Calculated properties

## ScInTe2 in #164, 1 + 1 superlattice
WC results
V/N: 29.5 Å³ per atom

## MgSnSe2 in #129, 4 + 4 superlattice
GGA-PBEsol results
V/N: 23.6 Å³ per atom

## Ti2Au in #139
HSE results
V/N: 16.9 Å³ per atom

## MgZn3Hg2Te2Se4 in #8
PET-OMAD-S (machine-learned potential) results
V/N: 26.9 Å³ per atom

## ZrNbFe in #123, 1 + 1 superlattice
GGA-PBEsol results
V/N: 16.2 Å³ per atom

## TiVN2 in #166, 1 + 1 superlattice
PET-OMat-S (machine-learned potential) results
V/N: 9.2 Å³ per atom

## SrAuPb2 in #63
PET-OMAD-S (machine-learned potential) results
V/N: 29.9 Å³ per atom

## VCuIn in #129
PET-OMat-S (machine-learned potential) results
V/N: 15.7 Å³ per atom

## Zn4TeSSe2 in #82, 1 + 1 superlattice
GGA-PBEsol results
V/N: 22.7 Å³ per atom

## VW2Si3C6 in #156
GGA-PBEsol results
V/N: 11.3 Å³ per atom

## fluorite-type CuAl2
PET-OMAD-S (machine-learned potential) results
V/N: 15.7 Å³ per atom
experiment: CuAl2 (I4/mcm): volume = 14.96 Å³/atom (diffraction)

## Fe4Co2SiGe in #31, 2 + 2 superlattice
r²SCAN results
V/N: 11.2 Å³ per atom

## YCd3 in #225
PET-OMAD-S (machine-learned potential) results
V/N: 21.9 Å³ per atom
experiment: volume = 25.45 Å³/atom (diffraction)

## Ca4LaLuGe2N2 in #123, 2 + 2 superlattice
r²SCAN results
V/N: 21.9 Å³ per atom

## TiGeO4 in #65, 1 + 1 superlattice
r²SCAN results
V/N: 9.9 Å³ per atom

## LaYIr2As2 in #44, 1 + 1 superlattice
GGA-PBEsol results
V/N: 20.7 Å³ per atom

## YNi in #194
r²SCAN results
V/N: 20.6 Å³ per atom
experiment: YNi (Pnma): volume = 20.34 Å³/atom (diffraction)

## MgRuZn in #38
GGA-PBEsol results
V/N: 14.5 Å³ per atom

## Sn2Ge2SeSTe2 in #7, 2 + 2 superlattice
GGA-PBEsol results
V/N: 25.7 Å³ per atom

## Ru2Si in #62
GGA-PBEsol results
V/N: 12.9 Å³ per atom

## ScInNb2O8 in #3, 1 + 1 superlattice
SevenNet-0 (machine-learned potential) results
V/N: 12.4 Å³ per atom

## cubic BaPbO3
GGA-PBEsol results
V/N: 15.7 Å³ per atom
experiment: BaPbO3 (C2/m): volume = 15.47 Å³/atom (diffraction)

## TiMo in #47, 1 + 1 superlattice
PET-OMAD-S (machine-learned potential) results
V/N: 15.7 Å³ per atom

## PtInSi in #129
r²SCAN results
V/N: 18.7 Å³ per atom